DFT results

formula & space group & case & method & remark & result & observed \\
\hline
ordered Ga₀.₇₅Al₀.₂₅P₀.₇₅As₀.₂₅ & R3m, #160 & (112̄0) surface, 5.8-Å-thick slab & GGA-PBEsol & - & electron affinity χ 5.10 eV & - \\
rutile hafnium oxide & - & (001) surface, 6.4-Å-thick slab & GGA-PBEsol & - & ionisation energy 6.52 eV & - \\
GeBrI & P3m1 & sheet, 3 layers & r²SCAN & doubtful & electron affinity χ 3.53 eV & - \\
AlB2-type hafnium diboride & - & (112̄0) surface, 7.8-Å-thick slab & r²SCAN & - & calculated band gap 0.00 eV & bulk HfB2 (P6/mmm): band gap 0 eV (a metal, no gap) \\
Sb2MnFeO6 & R3 & - & GGA-PBEsol & not the ground state; doubtful & DOS within ~0.4 eV of E_F 0.372 states/eV per atom; spin polarization near the Fermi level -87.30 % & - \\
tetrataenite (NiFe) & - & - & WC & - & DOS within ~0.2 eV of E_F 0.647 states/eV per atom; average v_F 4.449 10⁵ m/s; spin polarization near the Fermi level -41.01 %; largest atomic spin magnetic moment 2.645 μB & Fe0.5Ni0.5 (alloy, Fm-3m): ordered moment 2.6 μB (for Fe, neutron diffraction and magnetometry) \\
ordered RbAuI₀.₅Cl₂.₅ & P1, #1 & - & PET-OMat-S+D3(BJ) (machine-learned potential) & - & ΔH_f -1.20 eV per atom & - \\
rhombohedral antimony selenide & R3̄m, #166 & sheet, 1 ML & r²SCAN+D4 & - & ionisation energy 5.57 eV & Sb2Se3 (orthorhombic, Pbnm setting, Pnma): ionisation energy 5.13 eV ((100) face, XPS valence band edge and secondary electron cut-off) \\
PtHgSn & F4̄3m, #216 & zinc incorporated on the platinum sublattice, 1 in every 8 substituted & GGA-PBEsol & - & unit-cell parameter a 6.402 angstrom; ⟨d_NN⟩ (dopant site, 8-fold coordination) 2.778 angstrom; change in cell volume per atom 0.337 % & - \\
ordered GeAs₀.₅P₀.₅ & - & silicon incorporated on the arsenic sublattice (site 3 of 3) in a sheet, x_Si = 16.7% & DFT-LDA & doubtful & ionisation energy 5.47 eV & - \\
AuAg & R3̄m, #166 & zinc incorporated on the gold sublattice, x_Zn = 25% & optB86b-vdW & - & DOS within ~0.4 eV of E_F 0.289 states/eV per atom & - \\
alpha-PtO2 & P-3m1 & - & r²SCAN & - & average electron effective mass 0.88 mₑ & - \\
MgCdZn2O4 & Amm2 & (010) surface, 8.0 Å film & r²SCAN & - & average nearest-neighbor distance 1.845 angstrom; film thickness (nucleus to nucleus) 7.973 angstrom; minimum distance between any two atoms 1.758 angstrom & - \\
ordered Ge₀.₇₅Si₀.₂₅O₂ & C2/m, #12 & neutral germanium on the silicon site, 48-atom cell, μ_i = μ_i(pure element) & SevenNet-0 (machine-learned potential) & - & formation energy 2.85 eV & - \\
BiIn2GaO6 & R3 & neutral Bi-on-In antisite (site 1 of 2), 30-atom cell, from the pure elements & PET-OMat-S (machine-learned potential) & - & formation energy 1.13 eV & - \\
Mg₂AsI & R3m, #160 & neutral magnesium vacancy defect (4-fold site), 28-atom cell, μ_i = μ_i(pure element) & GGA-PBE & - & formation energy 1.47 eV & - \\